{"formula": "TlO3Cl", "sg": "R3m", "xc": "GGA-PBEsol", "static permittivity": 16.8}
{"formula": "ordered Si0.5Sn0.5", "sg": "#166", "xc": "GGA-PBEsol", "volume [Å³/atom]": 26.7}
{"formula": "GeC", "sg": "P-6m2", "case": "-3% biaxial strain in the (0001) plane", "xc": "HSE06 hybrid DFT", "computed smallest direct gap [eV]": 3.084}
{"formula": "zinc bismuth iodide ZnBiI", "sg": "#63", "xc": "DFT-LDA", "volume [Å³/atom]": 34.1}
{"formula": "potassium lithium fluoride K2LiF3", "sg": "#15", "xc": "HSE06 hybrid DFT", "computed band gap [eV]": 7.75}
{"formula": "IrSbAs", "sg": "#14", "xc": "PET-OMAD-S (machine-learned potential)", "volume [Å³/atom]": 19.6}
{"formula": "ordered ReSTe0.75Se0.25", "sg": "#160", "xc": "GGA-PBEsol", "lowest optical phonon at the zone centre (negative if imaginary) [cm⁻¹]": 86.77}
{"formula": "Sn4Ge7Pb", "sg": "#156", "xc": "GFN1-xTB (tight binding)", "volume [Å³/atom]": 28.3}
{"formula": "NbBSe", "sg": "R-3m", "xc": "r2SCAN+D3(BJ)", "density of states within about 0.2 eV of the Fermi level [states/eV per atom]": 0.206}
{"formula": "PdAu2", "sg": "C2/m", "xc": "GGA-PBEsol", "lowest optical phonon at the zone centre (negative if imaginary) [cm⁻¹]": 82.93}
{"formula": "TeSO6", "sg": "#148", "case": "keeping the TeSeO6 lattice", "xc": "DFT-LDA", "lowest optical phonon at the zone centre (negative if imaginary) [cm⁻¹]": 201.7}
{"formula": "ordered Mg0.5Zn0.5KF3", "sg": "#225", "case": "keeping the MgZnTl2F6 lattice", "xc": "r2SCAN meta-GGA", "static permittivity": 8.6}
{"formula": "Ca2SF2", "sg": "P-3m1", "xc": "GGA-PBEsol", "static permittivity": 9.3}
{"formula": "sodium lithium silver iodide NaLi2AgI4", "sg": "#121", "xc": "r2SCAN meta-GGA", "hole mass (harmonic mean over directions) [m_e]": 1.113}
{"formula": "barium gold bismuth antimonide Ba4Au4BiSb3", "sg": "#215", "xc": "r2SCAN meta-GGA", "density [g/cm³]": 8.093, "mean distance to the nearest neighbour [Å]": 3.160, "lattice constant a [Å]": 7.320, "mean distance from the Ba site to its 4 nearest neighbours [Å]": 3.170}
{"formula": "HfAuGa", "sg": "F-43m", "case": "+2% biaxial strain in the (001) plane", "xc": "r2SCAN meta-GGA", "density [g/cm³]": 12.12, "mean distance to the nearest neighbour [Å]": 2.707, "shortest distance from Hf to its first shell of neighbours [Å]": 2.707, "longest distance from Hf to its first shell of neighbours [Å]": 2.707, "strain normal to the (001) plane [%]": -2.236}
{"formula": "ScCu4In", "sg": "F-43m", "case": "+1.6% uniaxial strain along [001]", "xc": "PET-OMat-S (machine-learned potential)", "volume [Å³/atom]": 14.8}
{"formula": "Tl2LiAgThO4", "sg": "#8", "xc": "r2SCAN+D4", "computed smallest direct gap [eV]": 2.107}
{"formula": "ordered Mg0.4Cd0.2Zn0.4Te", "sg": "#160", "xc": "vdW-DF-cx", "hole mass (harmonic mean over directions) [m_e]": 0.299}
{"formula": "NaCl-type gallium monotelluride", "case": "(001) biaxial strain, ε = +2.25%", "xc": "DFT-LDA", "volume [Å³/atom]": 25.2, "lab value": "unstrained GaTe (C2/m): volume 29.94 Å³/atom (diffraction)"}
{"formula": "In2PbBr2I2", "sg": "#12", "case": "(100) biaxial strain, ε = +1.6%", "xc": "r2SCAN meta-GGA", "computed smallest direct gap [eV]": 1.930}
{"formula": "B5N2P2As", "sg": "#119", "case": "-1% uniaxial strain parallel to [001]", "xc": "r2SCAN meta-GGA", "computed band gap [eV]": 0.45}
{"formula": "Ba4Sr2Se3Te3", "sg": "#2", "xc": "r2SCAN meta-GGA", "energy of formation [eV/atom]": -2.21}
{"formula": "aluminum boride Al2B", "sg": "#164", "xc": "rVV10", "remark": "without LO-TO splitting", "top optical phonon [cm-1]": 579}
{"formula": "Ni2CuAl intermetallic", "sg": "#47", "xc": "GGA-PBEsol", "transverse speed of sound in a polycrystal [km/s]": 3.059, "elastic Debye temperature [K]": 455.9}
{"formula": "ordered Ge0.375Si0.625", "sg": "#121", "xc": "SevenNet-0 (machine-learned potential)", "lowest optical phonon at the zone centre (negative if imaginary) [cm⁻¹]": 122.1}
{"formula": "Ca2Sn2SiP", "sg": "#99", "case": "keeping the Ca2Sn2AsP lattice", "xc": "LAK", "density of states within about 0.2 eV of the Fermi level [states/eV per atom]": 0.325}
{"formula": "Ca4In intermetallic", "sg": "#87", "xc": "TM", "volume [Å³/atom]": 35.6}
{"formula": "SrFe2C2", "sg": "I4/mmm", "xc": "HISS", "density of states within about 0.2 eV of the Fermi level [states/eV per atom]": 0.136}
{"formula": "strontium manganese phosphide SrMn2P2", "sg": "#164", "case": "keeping the CaMn2P2 lattice", "xc": "PBEsol+DMFT", "largest lasting moment of a d shell in the paramagnet [μB]": 1.558, "largest instantaneous moment of a d shell [μB]": 2.426, "mass enhancement of the quasiparticles": 3.159}
{"formula": "yttrium lithium aluminum germanide Y3LiAl3Ge2", "sg": "#189", "xc": "PET-MAD-S 1.6 (machine-learned potential)", "lowest optical phonon at the zone centre (negative if imaginary) [cm⁻¹]": 114.4}
{"formula": "barium iron rhodium phosphide BaFeRhP2", "sg": "#119", "xc": "rev-vdW-DF2", "density of states within about 0.4 eV of the Fermi level [states/eV per atom]": 0.522}